DFT results

Within DFT-PBEsol, Co₈Cr (I4/mmm) (remark: doubtful) is found to have an enthalpy of formation of 0.0 eV/atom.
NaMg2AlS4 (I-42m) (-2.4% biaxial strain in the (100) plane) was studied in PET-OMat-S (machine-learned potential), where its atomic volume equals 23 Å3/atom.
Within SCAN+rVV10, CaNP (P2₁/m) is found to have an enthalpy of formation of -1.1 eV/atom.
ordered Mg₀.₅Hg₀.₅PbAs₁.₅P₀.₅ (P1) was studied in DFT-r2SCAN, where its atomic volume equals 29 Å3/atom.
cubic OZr was studied in HISS+SOC, where its atomic volume equals 12 Å3/atom. As measured, OZr (Fm-3m) has a volume of 12.33 Å³/atom (diffraction).
ordered Ba₁.₅Sr₀.₅ZnPSb (Pm) was studied in PET-OMat-S (machine-learned potential), where its atomic volume equals 34 Å3/atom.
Within PET-MAD-S 1.6 (machine-learned potential), Au₂Y₂Zn (Cmmm) is found to have a compression modulus of 78 GPa.
Within DFT-HSE06, ordered AlP₀.₄As₀.₂Sb₀.₄ (I4̄m2) is found to have a computed minimum direct band gap of 1.429 eV.
InPdPtSc (F4̄3m) was studied in DFT-HSE06, where its compression modulus equals 142 GPa.
Within DFT-PBEsol, Ag₂CaS₂ (P3̄m1) is found to have an atomic volume of 20 Å3/atom.
Al₄CoPt₃ (R3) (at p = 1.5 GPa) was studied in DFT-PBEsol, where its atomic volume equals 14 Å3/atom.
ordered Ga₀.₅Al₁.₅PBi (R3m) was studied in SG4, where its softest optical mode frequency at q = 0 (negative if unstable) equals 24.40 cm⁻¹.